Simulation summary

| Formula | Space group | Method | Result | measured |
|---|---|---|---|---|
| tetragonal GaInO$_3$ | I4/mcm | PET-OMat-S (machine-learned potential) | V/N 11.3 A^3/atom | GaInO3 (P63/mmc): volume = 11.42 Å³/atom (diffraction) |
| HfGeO4 | Pmmn | DFT-PBEsol | density ρ 8.409 g/cm³; average nearest-neighbour interatomic distance 1.937 Å; cell parameter a 3.338 Å; cell length b 3.494 Å; cell length c 10.67 Å; mean distance between the germanium site and the 4 closest atoms 1.906 Å | - |